DFT results

Calculations on Ti2W2Co2CuPt (Fmmm) with r2SCAN yield a DOS near E_F (about ±0.4 eV) of 0.877 states/eV per atom, a highest zone-center phonon frequency of the computed cell of 322.6 cm^-1 and a mixing energy relative to TiWCoPt and TiWCoCu in the Pmmm structure of 13.34 meV atom⁻¹.

Calculations on Fr2CsBiH2F4 (I4/mmm) with HSE06 yield a min. optical phonon freq. at Γ (imag. as negative) of -162.4 cm^-1.

Calculations on NaLi3S2 (P-4m2) with PBEsol on HSE06 bands + SOC yield a direction-averaged μ_e at 300 K of 48.21 cm²/Vs, an ab-plane electron mobility μ_e at T = 300 K of 51.57 cm²/Vs and an electron mobility parallel to c at 300 K of 41.49 cm²/Vs.

Calculations on MgTe (P42/mnm) with PET-MAD-S 1.6+D3(BJ) (machine-learned potential) yield a volume of 34.6 Å³ per atom. Experimentally, MgTe (P63mc) has a volume of 32.42 Å³/atom (diffraction).

With PBEsol, we obtain for CuScTe2 (I-42d) a volume of 29.4 Å³ per atom.

Calculations on CsCl-type nickel monoaluminide (+4.5% shear strain between [001] and [110]) with r2SCAN yield a mean nearest-neighbour distance of 2.427 Å, a smallest first-neighbour distance of nickel of 2.427 Å and a longest Ni–neighbour distance in the first coordination sphere of 2.532 Å.

With PBEsol, we obtain for SrNiZn2 (R3m) a min. optical phonon freq. at Γ (imag. as negative) of 68.01 cm^-1.

With r2SCAN, we obtain for NaTlS3 (Cm) a static dielectric constant of 14.8.